According to Boltzmann equation in PET-OMat, on a structure that the potential relaxed and DFT didn't, BaZnGe3O8 (R-3m) (temperature: 300) has a mean lattice thermal conductivity at 300 K by the Boltzmann equation in a learned potential of 3.51 W/(m K), a lattice thermal conductivity in its best direction at 300 K by the Boltzmann equation in a learned potential of 4.11 W/(m K), a lattice thermal conductivity in its worst direction at 300 K by the Boltzmann equation in a learned potential of 2.32 W/(m K), a ratio of the best direction's lattice thermal conductivity to the worst's at 300 K by the Boltzmann equation in a learned potential of 1.78, a mean lattice thermal conductivity with one isotope of each element at 300 K by the Boltzmann equation in a learned potential of 3.57 W/(m K) and a mean width of the phonons, as a share of their frequency, at 300 K by the Boltzmann equation in a learned potential of 3.13 %.

At the r2SCAN+rVV10 level, Sc2Si2O7 (P21/c) shows a shear modulus of 81 GPa and a Young's modulus of 210 GPa. In experiments on Sc2Si2O7 (beta (type C), C2/m), the Young's modulus is 229 GPa (ceramic, 300 K, nanoindentation).

At the r2SCAN level, Co2CaP2(102) surface (#139) shows a surface energy of 1.29 J/m².

At the r2SCAN level, V2Zn3O8 (#64) shows a density of 4.91 g/cm³, an energy above competing phases of 0 meV/atom and a cohesive energy of 4.96 eV/atom. As measured, V2Zn3O8 (Cmce) has a density of 5000 kg/m³.